Simulation summary

MoO2F (P4/mmm, tetragonal) by r2SCAN -> net spin moment 0.00 μB/atom
CuAu2TaTe4 (P-42m, tetragonal), temperature: 600, carriers: electrons, doping: 19 by AMSET, without screening, in r²SCAN with spin-orbit coupling -> μe (AMSET, 600 K) 18 cm²/Vs, AMSET-predicted Seebeck coefficient α at 600 K for 10¹⁹ cm⁻³ electron doping -501 μV/K, maximum n-type power factor at 600 K (AMSET) 19.5 μW/(cm K²)
Rb3AgAu3 (Cmcm, orthorhombic) by r²SCAN+rVV10 -> enthalpy of formation -0.17 eV per atom
Cs2PbGe (R3, rhombohedral) by r2SCAN -> enthalpy of formation -0.35 eV per atom
ScVCoB6 (Pmma, orthorhombic) by r2SCAN -> bulk modulus K 255 GPa
MgZn2O3 (P6_3mc, hexagonal), temperature: 300 by Boltzmann equation in PET-MAD, on a structure that the potential relaxed and DFT didn't -> proportion of lattice thermal conductivity due to interband phonon tunnelling at 300 K (Boltzmann transport, machine-learned interatomic potential) 0.42 %, Γ_4ph/Γ_total of heat-carrying modes (300 K, BTE, ML potential) 7.5 %, MLIP-BTE mean free path Λ50 at 50% thermal conductivity accumulation at 300 K 88.5 nm, a-axis lattice thermal conductivity at 300 K (BTE, machine-learned potential) 42.30 W/(m K), MLIP-based phonon thermal conductivity in the b direction at 300 K from Boltzmann transport theory 42.30 W/(m K), phonon thermal conductivity along the c axis at 300 K from the BTE with an ML potential 29.85 W/(m K)
Ta2WB2 (P4/mbm, tetragonal) by r2SCAN -> charge-current spin polarization Pj (majority spin positive) 0.00 %, minimum directional plasma frequency 3.00 eV, plasma frequency maximized over polarization directions 3.75 eV, ρλ figure of merit 25.0 10⁻¹⁶ Ω m², ρ × λ (best axis) 18.1 10⁻¹⁶ Ω m², ρλ along the worst axis 30.8 10⁻¹⁶ Ω m²
NpB4 (neptunium tetraboride) (P4/mbm, tetragonal) by r2SCAN -> volumetric mass density 9.03 g/cm³, energy relative to competing phases -104 meV/atom, cohesive energy per atom 6.42 eV per atom, density of states at the Fermi level 0.21 per eV per atom
Na3LiPd2C8 (Pm, monoclinic) by HSE06 -> calculated Eg (direct) 2.81 eV, volumetric mass density 3.03 g/cm³, energy relative to competing phases 431 meV/atom
PtIr2TeSe5 (Pnma, orthorhombic), temperature: 300 by r2SCAN -> largest principal value of the r2SCAN BTE lattice thermal conductivity tensor at 300 K 30.91 W/(m K), Tr(κL)/3 of the isotopically pure material at 300 K (BTE, r2SCAN functional) 15.17 W/(m K), τ_4ph⁻¹/τ_tot⁻¹ for heat-carrying modes (r2SCAN-BTE, T = 300 K) 3.8 %, phonon MFP at 50% of cumulative κL at 300 K from the Boltzmann transport equation with r2SCAN 86.0 nm, aa component of the lattice thermal conductivity tensor at 300 K (BTE with r2SCAN force constants) 7.79 W/(m K), BTE-calculated b-direction phonon thermal conductivity κph at 300 K in r2SCAN 30.91 W/(m K)
LiHg2InTe4 (I-4, tetragonal) by r2SCAN -> bulk modulus K 32 GPa
ScAlBr6 (R3, rhombohedral) by TASK -> calculated VBM–CBM gap 4.01 eV
Rb2LiFeF6 (Fm-3m, cubic) by r2SCAN -> atomic volume 13.8 Å³ per atom; vs measured: Rb2LiFeF6 (R-3m): volume 14.37 Å³/atom (diffraction)
Cu3Sn (P6_3/mmc, hexagonal) by r²SCAN+rVV10 -> enthalpy of formation 0.01 eV per atom; vs measured: Cu3Sn (orthorhombic Cu3Ti type, Pmmn): formation enthalpy -32.8 kJ/mol, or -0.085 eV/atom
Sr3In(BO3)3 (R-3, rhombohedral) by r2SCAN -> bulk modulus K 89 GPa
TiTa2W (F-43m, cubic) by r2SCAN -> enthalpy of formation 0.04 eV per atom
Sn2Te3 (R-3m, rhombohedral) by r²SCAN+rVV10 -> bulk modulus K 34 GPa
CsZnInTe3 (C2/c, monoclinic), (001) slab by r2SCAN -> E_vac − E_VBM 4.62 eV
Mg2CuAgSb2 (I-4c2, tetragonal) by r²SCAN+rVV10 -> calculated Eg (direct) 0.54 eV
Sc2Mo2C3 (C2/m, monoclinic), (31-1) slab by r2SCAN -> work function φ 3.84 eV
Li3Ta3OS2F12 (P4/n, tetragonal) by r²SCANh -> ε_inf 2.59, lowest zone-centre optical mode frequency 27 1/cm, maximum phonon frequency ω_max at Γ (with NAC) 1003 1/cm
LiGaO2 (lithium metagallate) (P2_12_12_1, orthorhombic) by HSE06 -> calculated Eg (direct) 5.06 eV; vs measured: LiGaO2 (orthorhombic, Pna21): band gap 5.6 eV
CdAs2 (cadmium diarsenide) (I4_122, tetragonal), temperature: 900, bands: hse06, carriers: electrons, doping: 19 by strained cells' levels (r²SCAN, without spin-orbit coupling) -> deformation potential constant E1 for electrons 3.8 eV
α-tellurium(IV) oxide (P4_12_12, tetragonal) by HSE06+D3 -> net spin moment 0.00 μB/atom